cubic Be5Pt (F-43m) | MS0 (remark: doubtful: the gap is so narrow that the bands may be crossed or inverted) | theoretical direct band gap: 0.935 eV
trigonal BaCa2S3 (P-3m1) | LDA | theoretical direct band gap: 2.262 eV
Ga2Se5 (I4/m) | SCAN0 | theoretical direct band gap: 3.191 eV
trigonal Hf2TiSiC4 (P3m1) | HSE06 | theoretical direct band gap: 1.826 eV
In4AlAs5 (I-4) | evGW0@r2SCAN | theoretical direct band gap: 0.794 eV
rhombohedral CsIrSe2 (R-3m) | DD-RSH-CAM | theoretical direct band gap: 2.260 eV
monoclinic ordered Sc0.5Ga0.25Al0.25N (P2/m), under uniaxial strain of +2% in the [100] direction, other dimensions fixed | evGW@r2SCAN | theoretical direct band gap: 2.803 eV
tetragonal ordered Cs0.5Li0.5I (P4/nmm) | DD-r2SCANH | theoretical direct band gap: 6.340 eV
tetragonal MgAg2SiS4 (P-42m) | HSE06 | theoretical direct band gap: 2.740 eV
orthorhombic InAl2PAs2 (Imm2), pressurized to 0.5 GPa | PBEsol | theoretical direct band gap: 1.481 eV
fergusonite lutetium orthotantalate (C2/c), -0.5% [001] uniaxial strain | r2SCAN | theoretical direct band gap: 4.752 eV
monoclinic GaBr2I (C2/m) | HSE06 | theoretical direct band gap: 2.421 eV
Cs2KAlCl6 (Fm-3m) | r2SCAN0 | theoretical direct band gap: 7.366 eV
orthorhombic ScGaAlN3 (Imm2), pressurized to 5 GPa | HSE06 | theoretical direct band gap: 3.390 eV
tetragonal ReAlSn (I4mm) | HSEsol | theoretical direct band gap: 1.490 eV
trigonal Sn2HfS3Se3 (P3m1) | DD-r2SCANH | theoretical direct band gap: 2.211 eV
chalcopyrite cadmium tin diarsenide, under uniaxial strain of +3% in the [110] direction, other dimensions fixed | HISS | theoretical direct band gap: 0.476 eV; vs expt.: unstrained CdSnAs2 (I-42d): band gap = 0.26 eV
rutile-type ZrO2 (P42/mnm) | HSE06 | theoretical direct band gap: 5.166 eV; vs expt.: ZrO2 (monoclinic, P21/c): smallest direct gap = 5.3 eV (electron energy loss spectroscopy)
KGaSiSeS3 (P1) | mBJ | theoretical direct band gap: 4.302 eV
trigonal In3GaAl2N6 (P3m1) | HSE06 | theoretical direct band gap: 1.560 eV
tetragonal ZnPbP2 (I-42d), (001) biaxial strain, ε = +1% | HISS | theoretical direct band gap: 0.926 eV | energy relative to the unstrained structure: 1.610 meV atom⁻¹ | ⟨σ∥⟩ (tension positive): 1.094 GPa
SrCaNBr (R-3m), on the lattice of SrCaNI | WC | theoretical direct band gap: 1.861 eV
monoclinic Ge2BiSbSe5 (Cm) | HSE06 | theoretical direct band gap: 0.511 eV
hexagonal NaAlAsH (P6_3mc), pressurized to 9 GPa | PBE0 | theoretical direct band gap: 4.341 eV
triclinic ordered Ba2GeSe0.5S3.5 (P1) | RS-DDH | theoretical direct band gap: 3.749 eV
NaIrS2 (R3m) | HISS | theoretical direct band gap: 2.777 eV
orthorhombic CdBe3SeTe3 (Amm2) | mBEEF | theoretical direct band gap: 2.322 eV
monoclinic Sc2S3 (discandium trisulfide) (C2/c) | r2SCAN+D3(BJ) | theoretical direct band gap: 1.403 eV; vs expt.: Sc2S3 (Fddd): band gap = 2.8 eV
RbAgO2 (Pmmm) | r2SCAN | theoretical direct band gap: 1.422 eV
monoclinic ordered AgBTe0.5SSe0.5 (C2), (001) biaxial strain, ε = +2.4% | RS-DDH | theoretical direct band gap: 2.214 eV
cubic BNbO4 (F-43m) | TASK | theoretical direct band gap: 5.620 eV
orthorhombic AlB2N3 (Imm2), pressurized to 4 GPa | WC | theoretical direct band gap: 3.241 eV